orthorhombic CoSi (Pnma, #62) was studied in DFT (LDA), where its electronic density of states near the Fermi level (within about 0.2 eV) equals 0.562 states/eV per atom.

Within BEEF-vdW, HfZrIr2As2 (P-4m2) is found to have an atomic volume of 19.5 Å³/atom.

Within DFT-PBEsol, HfGeSe4 (I41/a) (-1.2% uniaxial strain along [100]) is found to have an electronic density of states near the Fermi level (within about 0.4 eV) of 0.274 states/eV per atom, an energy difference ΔE with respect to the unstrained lattice of 0.881 meV atom⁻¹ and a tension-positive uniaxial stress of -1.075 GPa.

monoclinic InGaAl4P2As4 (Cm, #8) was studied in PET-OMat-S (machine-learned potential), where its arithmetic mean of the Voigt and Reuss shear moduli equals 38.73 GPa, its VRH-averaged elastic modulus E equals 97.34 GPa, its Poisson's ratio (Voigt–Reuss–Hill average) equals 0.257, its Vickers hardness (empirical model) equals 5.848 GPa, its polycrystalline longitudinal sound velocity equals 5.541 km s⁻¹ and its polycrystalline shear wave velocity equals 3.171 km s⁻¹.

Li2In2SeS3 (C2) was studied in r²SCAN+D4, where its mean high-frequency relative permittivity equals 4.806 and its polarization-averaged long-wavelength refractive index equals 2.192.

tetragonal Ni2CuIn (P4/mmm, #123) was studied in hybrid DFT (HSE06), where its formation energy equals -0.08 eV atom⁻¹.

tetragonal Ru4NiPd3Si4 (I-42m, #121) was studied in PET-OMat-S (machine-learned potential) (remark: without LO-TO splitting), where its top zone-centre optical mode equals 430 cm-1.

Within DFT (r2SCAN), CaGeTe2 (Pm) is found to have an atomic volume of 31.3 Å³/atom.

Measurements on unstrained LaTaO4 (P21/c) find a highest zone-centre phonon of 832 cm⁻¹ (polycrystal, 97.5% dense, infrared reflectivity fit). tetragonal LaTaO4 (I4_1/a, #88) ((001) biaxial strain, ε = +3.6%) was studied in DFT-PBEsol (remark: without LO-TO splitting), where its top zone-centre optical mode equals 791 cm-1.

Within DFT-PBEsol, trigonal Ga3P2As (P3m1, #156) ((0001) biaxial strain, ε = -0.75%) is found to have a computed VBM–CBM gap of 1.19 eV.

As measured, In0.2Ga0.8N (alloy, P63mc) has a thermal conductivity of 4.7 W/(m K) (film, doped, 125 nm, along c, 295 K, time-domain thermoreflectance). Within DFT-PBEsol, tetragonal ordered In0.2Ga0.8N (I-4, #82) (remark: doubtful) is found to have a mean high-frequency relative permittivity of 6.626, an average κL at 300 K of 78.90 W m⁻¹ K⁻¹, an in-plane (⊥ c) lattice thermal conductivity at 300 K of 79.39 W m⁻¹ K⁻¹, a phonon thermal conductivity along the c-axis at 300 K of 77.94 W m⁻¹ K⁻¹, a Tr(κL)/3 at 300 K with zero isotopic mass variance of 87.87 W m⁻¹ K⁻¹ and a polarization-averaged long-wavelength refractive index of 2.574.

orthorhombic ordered In0.2Ga0.2Al0.6P (Imm2, #44) was studied in DFT (r2SCAN), where its atomic volume equals 21.4 Å³/atom.

orthorhombic ZrZnAlIn (Pmmm, #47) was studied in PET-OMat-S (machine-learned potential), where its Γ-point frequency of the computational cell's topmost phonon branch equals 298.7 cm-1 and its energy of mixing ΔE_mix (reference states: ZrZnAl2 and ZrZnIn2, both in space group P4/mmm) equals 27.63 meV atom⁻¹.

Within HISS, monoclinic Fr2CuAgS3O (Cm, #8) is found to have a Debye temperature derived from elastic moduli of 99.42 K.

Within hybrid DFT (HSE06), rhombohedral Ba3Sb2O8 (R-3m, #166) ((0001) plane strained biaxially by +2.4%, remaining dimensions unchanged) is found to have a computed minimum vertical band gap of 4.623 eV, an energy difference ΔE with respect to the unstrained lattice of 7.959 meV atom⁻¹ and a mean in-plane normal stress in the tension-positive convention of 2.848 GPa.

orthorhombic V2NbSb (Ama2, #40) was studied in TM (remark: doubtful: it includes the strain energy of another functional's geometry), where its formation energy equals -0.33 eV atom⁻¹.

Within hybrid DFT (HSE06), rhombohedral CdGaSbSe (R3m, #160) (at the lattice parameters of CdGaSbS) is found to have a computed VBM–CBM gap of 1.32 eV.

triclinic In2GaAs2Sb (P1, #1) was studied in PET-OMAD-S (machine-learned potential), where its atomic volume equals 28.2 Å³/atom.

LaRuNi (Imma) was studied in DFT (r2SCAN), where its electron-phonon resistivity at 300 K equals 33.4 μΩ-cm.

Within SevenNet-0 (machine-learned potential), Ti3TaNi2 (Fmm2) is found to have a lowest optical-branch frequency at the BZ center (negative for an imaginary mode) of 80.75 cm-1.

In the lab, ScP (Fm-3m) shows a volume of 18.74 Å³/atom (diffraction). rock-salt ScP was studied in vdW-DF3-opt1, where its atomic volume equals 18.2 Å³/atom.

Within DFT (LDA), orthorhombic Ca2CdO3 (Immm, #71) is found to have an effective mass of electrons of 0.32 m_e.

In the lab, BAs (F-43m) shows a smallest direct gap of 4.12 eV (zinc blende, 300 K, spectroscopic ellipsometry). Within DSH, zinc-blende BAs is found to have a computed minimum vertical band gap of 4.176 eV.

Within DFT (LDA), CsCaSb (P4/nmm) is found to have a computed minimum vertical band gap of 1.766 eV.

CaFe2O4-type SrSc2O4 was studied in hybrid DFT (HSE06), where its computed VBM–CBM gap equals 5.17 eV.

Within PET-OMat-S (machine-learned potential), trigonal TaTiVN3 (P3, #143) is found to have an arithmetic mean of the Voigt and Reuss shear moduli of 144.5 GPa, a VRH-averaged elastic modulus E of 367.9 GPa, an elastic constant C11 of 448.1 GPa, an elastic constant C12 of 208.0 GPa, an elastic constant C13 of 134.2 GPa and an elastic constant C33 of 583.2 GPa.

Within DFT (r2SCAN), tetragonal LiAg2SbS4 (I-4, #82) is found to have an effective mass of electrons of 0.25 m_e.

cubic ZrSeTe (F-43m, #216) was studied in DFT-PBEsol (remark: without LO-TO splitting), where its top zone-centre optical mode equals 231 cm-1.

tetragonal Fe8B3C (P422, #89) was studied in PBEsol+SOC, where its net spin moment equals 1.11 μB/atom.

cubic NbRuAs (F-43m, #216) was studied in PET-OMAD-S (machine-learned potential), where its polycrystalline longitudinal sound velocity equals 5.532 km s⁻¹, its polycrystalline shear wave velocity equals 2.789 km s⁻¹ and its Debye temperature derived from elastic moduli equals 361.0 K.

tetragonal Sn2PbC (I-42d, #122) was studied in hybrid DFT (HSE06), where its Γ-point frequency of the computational cell's topmost phonon branch equals 512.8 cm-1.

Within HISS, FrRuF6 (R-3) (remark: without LO-TO splitting) is found to have a top zone-centre optical mode of 695 cm-1.